r2SCAN run on YTa7O19 (space group P-6c2) finished: mean linear thermal expansion at 300 K = 5.8 ppm/K, mean linear thermal expansion from 300 to 1000 K = 6.9 ppm/K, fully quasi harmonic thermal expansion at 300 K = 6.3 ppm/K, mean Gruneisen parameter at 300 K = 1.38, thermal pressure at 300 K = 3.5 MPa/K, zero point swelling = 0.55 % of volume
r2SCAN run on Co2FeGa (space group Fm-3m) finished: mean linear thermal expansion at 300 K = 10.6 ppm/K, mean linear thermal expansion from 300 to 1000 K = 11.7 ppm/K, fully quasi harmonic thermal expansion at 300 K = 11.2 ppm/K, electrons part of thermal expansion = 0.4 ppm/K, mean Gruneisen parameter at 300 K = 1.83, thermal pressure at 300 K = 6.1 MPa/K
r2SCAN run on UFe4Al8 (space group I4/mmm) finished: mean linear thermal expansion at 300 K = 11.0 ppm/K, mean linear thermal expansion from 300 to 1000 K = 12.0 ppm/K, fully quasi harmonic thermal expansion at 300 K = 11.5 ppm/K, mean Gruneisen parameter at 300 K = 1.48, thermal pressure at 300 K = 3.8 MPa/K, zero point swelling = 0.64 % of volume
r2SCAN run on β-copper pyrovanadate finished: mean linear thermal expansion at 300 K = 2.5 ppm/K, mean linear thermal expansion from 300 to 1000 K = 3.5 ppm/K, fully quasi harmonic thermal expansion at 300 K = 2.5 ppm/K, mean Gruneisen parameter at 300 K = 0.22, thermal pressure at 300 K = 0.51 MPa/K, zero point swelling = 0.45 % of volume; vs measured: linear thermal expansion coefficient = -3.7 10⁻⁶/K (295 to 723 K, high-temperature X-ray diffraction)
r2SCAN run on Nb3Se4 (space group P63/m) finished: mean linear thermal expansion at 300 K = 9.2 ppm/K, mean linear thermal expansion from 300 to 1000 K = 9.8 ppm/K, fully quasi harmonic thermal expansion at 300 K = 9.7 ppm/K, electrons part of thermal expansion = 0.1 ppm/K, mean Gruneisen parameter at 300 K = 1.14, thermal pressure at 300 K = 2.0 MPa/K
r2SCAN run on W7Mo (space group Im-3m) finished: mean linear thermal expansion at 300 K = 4.3 ppm/K, mean linear thermal expansion from 300 to 1000 K = 4.6 ppm/K, fully quasi harmonic thermal expansion at 300 K = 4.4 ppm/K, mean Gruneisen parameter at 300 K = 1.63, thermal pressure at 300 K = 4.1 MPa/K, zero point swelling = 0.17 % of volume
r2SCAN run on orthorhombic ruthenium diboride finished: mean linear thermal expansion at 300 K = 4.9 ppm/K, mean linear thermal expansion from 300 to 1000 K = 6.7 ppm/K, fully quasi harmonic thermal expansion at 300 K = 5.0 ppm/K, mean Gruneisen parameter at 300 K = 1.39, thermal pressure at 300 K = 4.2 MPa/K, zero point swelling = 0.78 % of volume
r2SCAN run on orthorhombic perovskite gadolinium orthogallate finished: mean linear thermal expansion at 300 K = 8.2 ppm/K, mean linear thermal expansion from 300 to 1000 K = 9.5 ppm/K, fully quasi harmonic thermal expansion at 300 K = 8.5 ppm/K, mean Gruneisen parameter at 300 K = 1.60, thermal pressure at 300 K = 4.7 MPa/K, zero point swelling = 0.72 % of volume
r2SCAN run on Ni3Ga7 (space group Im-3m) finished: mean linear thermal expansion at 300 K = 13.5 ppm/K, mean linear thermal expansion from 300 to 1000 K = 14.0 ppm/K, fully quasi harmonic thermal expansion at 300 K = 14.5 ppm/K, mean Gruneisen parameter at 300 K = 1.72, thermal pressure at 300 K = 4.6 MPa/K, zero point swelling = 0.51 % of volume
r2SCAN run on hexagonal WSi2 (space group P6222) finished: mean linear thermal expansion at 300 K = 7.1 ppm/K, mean linear thermal expansion from 300 to 1000 K = 7.9 ppm/K, fully quasi harmonic thermal expansion at 300 K = 7.4 ppm/K, mean Gruneisen parameter at 300 K = 1.88, thermal pressure at 300 K = 5.0 MPa/K, zero point swelling = 0.47 % of volume; vs measured: WSi2 (C11b, I4/mmm): linear thermal expansion coefficient = 8.28 10⁻⁶/K
r2SCAN run on MAX-phase niobium gallium carbide finished: mean linear thermal expansion at 300 K = 6.9 ppm/K, mean linear thermal expansion from 300 to 1000 K = 7.7 ppm/K, fully quasi harmonic thermal expansion at 300 K = 7.1 ppm/K, electrons part of thermal expansion = 0.1 ppm/K, mean Gruneisen parameter at 300 K = 1.58, thermal pressure at 300 K = 3.8 MPa/K
r2SCAN run on B2 iron rhodium (space group Pm-3m) finished: mean linear thermal expansion at 300 K = 8.9 ppm/K, mean linear thermal expansion from 300 to 1000 K = 9.5 ppm/K, fully quasi harmonic thermal expansion at 300 K = 9.4 ppm/K, electrons part of thermal expansion = 0.1 ppm/K, mean Gruneisen parameter at 300 K = 1.93, thermal pressure at 300 K = 5.7 MPa/K; vs measured: linear thermal expansion coefficient = 9.5 10⁻⁶/K (295 K, measured value quoted from Ibarra and Algarabel)
r2SCAN run on Ta3Sn (space group Pm-3n) finished: mean linear thermal expansion at 300 K = 7.1 ppm/K, mean linear thermal expansion from 300 to 1000 K = 7.3 ppm/K, fully quasi harmonic thermal expansion at 300 K = 7.4 ppm/K, mean Gruneisen parameter at 300 K = 1.82, thermal pressure at 300 K = 4.0 MPa/K, zero point swelling = 0.19 % of volume
r2SCAN run on N6Nb5 (space group P63/mcm) finished: mean linear thermal expansion at 300 K = 6.1 ppm/K, mean linear thermal expansion from 300 to 1000 K = 7.4 ppm/K, fully quasi harmonic thermal expansion at 300 K = 6.3 ppm/K, mean Gruneisen parameter at 300 K = 1.87, thermal pressure at 300 K = 5.2 MPa/K, zero point swelling = 0.62 % of volume
r2SCAN run on antifluorite Mg2Sn (space group Fm-3m) finished: mean linear thermal expansion at 300 K = 15.6 ppm/K, mean linear thermal expansion from 300 to 1000 K = 16.4 ppm/K, fully quasi harmonic thermal expansion at 300 K = 16.8 ppm/K, electrons part of thermal expansion = 0.1 ppm/K, mean Gruneisen parameter at 300 K = 1.39, thermal pressure at 300 K = 2.1 MPa/K; vs measured: linear thermal expansion coefficient = 15 10⁻⁶/K (293 K), Grüneisen parameter = 1.27 (high-temperature value, thermal expansion)
r2SCAN run on MnPZr (space group Pnma) finished: mean linear thermal expansion at 300 K = 10.8 ppm/K, mean linear thermal expansion from 300 to 1000 K = 12.1 ppm/K, fully quasi harmonic thermal expansion at 300 K = 11.5 ppm/K, electrons part of thermal expansion = 0.4 ppm/K, mean Gruneisen parameter at 300 K = 1.87, thermal pressure at 300 K = 4.7 MPa/K
r2SCAN+rVV10 run on 1T-tantalum carbosulfide finished: mean linear thermal expansion at 300 K = 7.3 ppm/K, mean linear thermal expansion from 300 to 1000 K = 8.1 ppm/K, fully quasi harmonic thermal expansion at 300 K = 7.6 ppm/K, mean Gruneisen parameter at 300 K = 0.55, thermal pressure at 300 K = 1.2 MPa/K, zero point swelling = 0.46 % of volume
r2SCAN run on B6C3Nb7 (space group Cmmm) finished: mean linear thermal expansion at 300 K = 5.7 ppm/K, mean linear thermal expansion from 300 to 1000 K = 7.1 ppm/K, fully quasi harmonic thermal expansion at 300 K = 5.9 ppm/K, mean Gruneisen parameter at 300 K = 1.78, thermal pressure at 300 K = 4.9 MPa/K, zero point swelling = 0.66 % of volume